YTaO<sub>4</sub> (yttrium tantalum oxide) (space group Cmc2<sub>1</sub>, #36) by SevenNet-l3i5 (machine-learned potential) -> modulus of rigidity (Hill average) 63.50 GPa, polycrystalline Young's modulus (Hill) 158.7 GPa, Poisson's ratio from the Hill-averaged bulk and shear moduli 0.249, polycrystalline longitudinal sound velocity 5.297 km s⁻¹, S-wave velocity of the polycrystalline material 3.062 km s⁻¹, Θ<sub>D</sub> (elastic) 423.5 K [expt.: YTaO4 (P2/c): Young's modulus 182 GPa (film, nanoindentation)]
Cs<sub>2</sub>TiWN<sub>4</sub> (cesium titanium tungsten nitride) (space group I-4, #82) by MACE-MPA-0 (machine-learned potential) -> modulus of rigidity (Hill average) 21.72 GPa, polycrystalline Young's modulus (Hill) 58.53 GPa, C<sub>11</sub> 103.8 GPa, C<sub>12</sub> 36.46 GPa, C<sub>13</sub> 52.86 GPa, C<sub>33</sub> 82.97 GPa
zinc-blende CdSe by Stillinger-Weber (force field) -> modulus of rigidity (Hill average) 31.25 GPa, polycrystalline Young's modulus (Hill) 78.48 GPa, C<sub>11</sub> 87.50 GPa, C<sub>12</sub> 36.53 GPa, C<sub>44</sub> 35.82 GPa, Poisson's ratio from the Hill-averaged bulk and shear moduli 0.256 [expt.: CdSe (F-43m): Young's modulus 53 GPa (film, on GaSb (211)B substrate, nanoindentation); CdSe (P63mc): shear modulus 15.3 GPa, Poisson's ratio 0.37]
Ba<sub>2</sub>BiPO<sub>6</sub> (space group Fm-3m, #225) by MACE-MPA-0 (machine-learned potential) -> modulus of rigidity (Hill average) 57.22 GPa, polycrystalline Young's modulus (Hill) 149.7 GPa, Poisson's ratio from the Hill-averaged bulk and shear moduli 0.308, polycrystalline longitudinal sound velocity 5.351 km s⁻¹, S-wave velocity of the polycrystalline material 2.817 km s⁻¹, Θ<sub>D</sub> (elastic) 388.5 K
Ti2TaAl (space group P4/mmm) by EAM (force field) (remark: doubtful: it relaxed to a cell whose proportions differ from the given one's by over 8%) -> modulus of rigidity (Hill average) 30.99 GPa, polycrystalline Young's modulus (Hill) 83.99 GPa, C<sub>11</sub> 109.3 GPa, C<sub>12</sub> 84.16 GPa, C<sub>13</sub> 93.08 GPa, C<sub>33</sub> 116.6 GPa
Ti-Ta compound TiTa (space group Pmmn, #59) by PET-OMat-S (machine-learned potential) -> modulus of rigidity (Hill average) 32.55 GPa, polycrystalline Young's modulus (Hill) 90.49 GPa, Poisson's ratio from the Hill-averaged bulk and shear moduli 0.390, polycrystalline longitudinal sound velocity 4.109 km s⁻¹, S-wave velocity of the polycrystalline material 1.744 km s⁻¹, Θ<sub>D</sub> (elastic) 225.0 K
Co-In-Al compound CoInAl<sub>2</sub> (space group Cmcm, #63) by MACE-MPA-0 (machine-learned potential) (remark: doubtful: it relaxed to a cell whose proportions differ from the given one's by over 8%) -> modulus of rigidity (Hill average) 34.93 GPa, polycrystalline Young's modulus (Hill) 93.92 GPa, Poisson's ratio from the Hill-averaged bulk and shear moduli 0.344, polycrystalline longitudinal sound velocity 4.985 km s⁻¹, S-wave velocity of the polycrystalline material 2.428 km s⁻¹, Θ<sub>D</sub> (elastic) 322.6 K
Ti-Cr compound Ti<sub>5</sub>Cr (space group Cmmm, #65) by MACE-MPA-0 (machine-learned potential) -> modulus of rigidity (Hill average) 42.78 GPa, polycrystalline Young's modulus (Hill) 115.3 GPa, Poisson's ratio from the Hill-averaged bulk and shear moduli 0.347, polycrystalline longitudinal sound velocity 6.022 km s⁻¹, S-wave velocity of the polycrystalline material 2.912 km s⁻¹, Θ<sub>D</sub> (elastic) 386.9 K